At the PBEsol level, PdAu3 [I4/mmm, #139] shows a mean atomic volume of 16.3 Å^3/atom.
In the lab, VNi3 (I4/mmm) shows a volume of 11.14 Å³/atom (diffraction). According to PBE, D022 VNi3 [I4/mmm] has a mean atomic volume of 11.2 Å^3/atom.
Measurements on SrCd (Pm-3m) find a volume of 32.07 Å³/atom (diffraction). At the MACE-MPA-0 (machine-learned potential) level, B2 SrCd shows a mean atomic volume of 33.9 Å^3/atom.
At the PET-OMat-S (machine-learned potential) level, BeZnSTe [Cm] shows a mean atomic volume of 21.2 Å^3/atom.